Simulation summary

Compound  Space group  System  Functional  Remark  Result  experiment
Ag$_{2}$NiSn  Pm, no. 6  (001) in-plane biaxial strain of +2.4%  SevenNet-0 (machine-learned potential)  -  cell volume per atom 17.8 Å^3/atom  -
ordered MgS$_{0.5}$Se$_{0.5}$  P-4m2, no. 115  uniaxial strain ε = +1.6% along [001]  DFT (PBEsol)  -  softest optical mode frequency at q = 0 (negative if unstable) 95.24 cm^-1; relative permittivity ε$_{r}$ (electronic contribution, averaged over directions) 4.437; zero-frequency electronic refractive index (directional average) 2.107; optical birefringence (extraordinary minus ordinary) 0.005  -
Sr$_{2}$TiSnO$_{6}$  I4/m, no. 87  -  r2SCAN meta-GGA  -  heat of formation -3.00 eV atom⁻¹  -
GaAl$_{2}$As$_{3}$  P3m1, no. 156  -  GW (G0W0 from PBE)  -  computed band gap 1.45 eV  -
tetragonal rutile vanadium dioxide  -  at 2.5 GPa  DFT-LDA  -  D(E) averaged from about 0.2 eV below to about 0.2 eV above E$_{F}$ 0.765 states/eV per atom  -
Sb (antimony)  R-3m, no. 166  initial space group P21/m  PBE+D3(BJ)  -  cell volume per atom 28.7 Å^3/atom  Sb (Pm-3m): volume = 31.55 Å³/atom (diffraction)
Lu$_{3}$Eu$_{2}$Si$_{3}$  P6$_{3}$/mcm, no. 193  -  PBE+U  -  cell parameter a 8.575 Å; cell parameter along the c axis 6.436 Å  -
TaNbN2  Pmma  -0.5% uniaxial strain along [010]  DFT (PBE)  -  cell volume per atom 10.7 Å^3/atom  -
ferroelectric orthorhombic zirconia  -  uniaxial strain ε = +2.4% along [100]  rigid-ion Morse (force field)  -  energy relative to the unstrained structure 8.262 meV/atom; uniaxial stress (+ tensile, − compressive) 9.508 GPa  -
3C-SiC  F-43m  +2.4% uniaxial strain along [001], other dimensions held  GFN1-xTB (tight binding)  doubtful  reciprocal of the direction-averaged inverse hole effective mass 0.780 m_0  unstrained SiC (3C, F-43m): hole mass = 0.45 m_e
Mo$_{4}$Ag  Fmmm, no. 69  uniaxial strain ε = +3% along [010]  DFT (PBE)  -  cell parameter a 3.145 Å; lattice constant b 4.557 Å; cell parameter along the c axis 22.84 Å; theoretical density 9.974 g/cm3; mean nearest-neighbour distance 2.695 Å; shortest bond length from Mo to its first coordination sphere 2.677 Å  -
MgNiCr$_{4}$O$_{8}$  F-43m, no. 216  -  BLYP  -  D(E) averaged from about 0.4 eV below to about 0.4 eV above E$_{F}$ 0.590 states/eV per atom; spin polarisation of the electronic states near the Fermi level 14.27 %; maximum atom-resolved spin moment 2.330 μ_B  -
spinel MgIn2O4  Fd-3m  -  DFT-LDA  -  cell volume per atom 12.7 Å^3/atom  -
PbCdSe2  R-3m  -  DFT-LDA  doubtful: the gap is so narrow that the bands may be crossed or inverted  computed minimum vertical band gap 0.597 eV  -
Pb2ZrTiO6  Pmm2  +0.75% biaxial strain in the (010) plane  MACE-MPA-0 (machine-learned potential)  doubtful: it relaxed to a cell whose proportions differ from the given one's by over 8%  cell volume per atom 14.9 Å^3/atom  -
ordered Ga$_{0.5}$Al$_{0.5}$As  P3m1, no. 156  (0001) in-plane biaxial strain of -2.4%  PBE+D3(BJ)  -  cell volume per atom 22.0 Å^3/atom  -